gallium orthotantalate in Cmmm / HSE / calculated bandgap: 3.59 eV [lab value: GaTaO4 (P2/c): band gap = 4.61 eV (powder, diffuse reflectance)]
CdLa3O in Pm-3m, uniaxially strained by +2% along [110] / r²SCAN (remark: without LO-TO splitting) / highest optical phonon frequency at Γ: 339 cm^-1